DFT results

| Compound | Symmetry | System | Method | Calculated band gap [eV] | experimental value |
|---|---|---|---|---|---|
| ZrSnS₃Se | P3m1, No. 156 | at the lattice parameters of VSnS₃Se | PBE | 0.00 | - |
| LiNbO3-type ZnGeO₃ | - | - | PBE+D3 | 1.18 | - |
| GeSi3 | P21/m | at 4.5 GPa | GW (G0W0 from PBE) | 0.69 | - |
| BaZrO₃ | I4/mcm, No. 140 | -1.5% axial strain in the [001] direction | HSE06@PBE | 5.04 | unstrained BaZrO3 (Pm-3m): band gap = 5.1 eV (powder, UV-vis diffuse reflectance) |
| B₂AlP₂As | P3m1, No. 156 | +2.4% strain along [0001], no Poisson relaxation | PBE0 | 1.82 | - |
| YGa2AlN4 | Pm | -0.8% uniaxial strain along [100] | HSE06@PBE | 2.50 | - |
| Cs2YAgF6 | Fm-3m | - | AM05 | 3.34 | - |
| Cu2InAlO4 | P2/m | -2.4% biaxial strain in the (001) plane | GW (G0W0 from PBE) | 2.12 | - |
| Bi₂ScAlO₆ | P4/mmm, No. 123 | at a pressure of 16 GPa | HSE06 | 2.19 | - |
| NiAl7 | P-6m2 | +2.25% biaxial strain in the (0001) plane | SCAN | 0.00 | - |
| CoNiI₄ | C2/m, No. 12 | (100)-plane biaxial strain: +3%, cell clamped out of plane | rev-vdW-DF2 | 0.00 | - |
| ScBiAl₂O₆ | R3, No. 146 | +3% equibiaxial strain in (0001) | HSE06 | 4.07 | - |